Computed values

trigonal In2B4N3Sb3 (P3m1) | r²SCAN+rVV10 | electronic density of states near the Fermi level (within about 0.4 eV): 0.169 states/eV per atom
LaFeO2S (P4/mmm) | DFT-PBE | electronic density of states near the Fermi level (within about 0.2 eV): 0.542 states/eV per atom | spin polarization P close to the Fermi level: -56.76 % | maximum atom-resolved spin moment: 2.737 μ_B
wurtzite BP (P63mc) | PBE+D4 | reciprocal of the direction-averaged inverse hole effective mass: 0.371 m0 | G_Hill: 171.9 GPa | Hill-averaged Young's modulus: 385.8 GPa | elastic stiffness constant C11: 425.6 GPa | elastic stiffness constant C12: 58.64 GPa [observed: BP (F-43m): shear modulus = 136 GPa, Young's modulus = 362 GPa (polycrystal, nanoindentation)]
Al2SbP (P-6m2) | DFT (LDA) | Fermi-surface average of vF: 5.583 10⁵ m/s
orthorhombic CrYCsO4 (Pbcm) | PBE+U | formation energy from the elements: -2.66 eV/atom
rhombohedral Sn3MoS8 (R-3m), ε_biax = -1.2% in the (11-20) plane | rev-vdW-DF2 (remark: doubtful: differences from other cells or methods may come from unequal k-meshes, smearings or other settings) | electronic density of states near the Fermi level (within about 0.4 eV): 0.423 states/eV per atom | spin polarization P close to the Fermi level: 24.46 % | maximum atom-resolved spin moment: 0.971 μ_B
hexagonal Zn2Cs2Cl3Br3 (P-6m2), ε_biax = +1.2% in the (10-10) plane | PBEsol+D3(BJ) | calculated band gap: 3.62 eV
orthorhombic AlGaAsP (I212121) | DFT-PBEsol | B0: 78 GPa
HfNb5N6 (C2/m) | SevenNet-0 (machine-learned potential) | G_Hill: 113.1 GPa | Hill-averaged Young's modulus: 301.7 GPa
Ge2Sc2Te5 (P-3m1), P-3m1 order with 14% unlike pairs | PET-OMat-S (machine-learned potential) (remark: doubtful: it includes the strain energy of another functional's geometry) | formation energy from the elements: -0.69 eV/atom
cubic Ti (Fm-3m) | DFT-PBEsol | polycrystalline longitudinal elastic wave velocity vl: 5.860 km/s | polycrystalline shear wave velocity: 2.781 km/s | elastic-constant Debye temperature TD: 364.5 K [observed: Ti (P63/mmc): longitudinal speed of sound = 6.004 km/s (polycrystal, 298 K, ultrasonic), transverse speed of sound = 3125 m/s (298 K); Ti (α, A3, P63/mmc): Debye temperature = 415 K]
HfVO4 (R-3m) | CHGNet 0.3.0 (machine-learned potential) (remark: without LO-TO splitting) | ω_max(Γ): 603 cm-1
α-VSr2O4, +1.5% biaxial strain parallel to (110), zero out-of-plane strain | SCAN | electronic density of states near the Fermi level (within about 0.2 eV): 0.294 states/eV per atom | spin polarization P close to the Fermi level: 98.93 % | maximum atom-resolved spin moment: 1.000 μ_B
monoclinic Al3GaB2N6 (Cm) | DFT (LDA) | V/N: 10.9 Å³ per atom
GaS, two-dimensional structure, +1.5% in-plane uniaxial strain perpendicular to the shortest lattice vector | PBE0@PBE | ionization potential (IP): 7.12 eV
hexagonal VRbCl3 (P63/mmc) | DFT-PBEsol (remark: doubtful: the run may have ended in a false, metastable or unconverged electronic or spin state) | maximum atom-resolved spin moment: 2.141 μ_B [observed: ordered moment = 2.31 μB (for V, extrapolated to 0 K, by neutron scattering)]
monoclinic PtHfSe2Te2 (P2/m), 1.5 GPa | MACE-MPA-0 (machine-learned potential) | V/N: 25.8 Å³ per atom
monoclinic MnMgK2F6 (C2/m) | PET-OMat-S+D3(BJ) (machine-learned potential) | B0: 56 GPa
orthorhombic Mo2W2ScHf (Imm2) | DFT-PBEsol | electronic density of states near the Fermi level (within about 0.2 eV): 0.699 states/eV per atom
MoSeTe, two-dimensional structure, +4.8% in-plane biaxial strain | DFT-PBE | lowest optical phonon frequency at Γ (imaginary shown as negative): 128.2 cm-1
PtPd3Ge4 (Pm) | rSCAN | electronic density of states near the Fermi level (within about 0.2 eV): 0.274 states/eV per atom
HfTi3N4 (C2/m), -3% biaxial strain in the (100) plane | LDA (VWN) | electronic density of states near the Fermi level (within about 0.2 eV): 0.397 states/eV per atom
trigonal ordered Mg0.5Zn0.5O (P3m1), ε_biax = -1% in the (0001) plane | PET-OMat-S (machine-learned potential) | lowest optical phonon frequency at Γ (imaginary shown as negative): 127.0 cm-1
rhombohedral ZnCd4Se4Te (R3m), -2% axial strain in the [0001] direction | MACE-MPA-0+D3(BJ) (machine-learned potential) | V/N: 28.6 Å³ per atom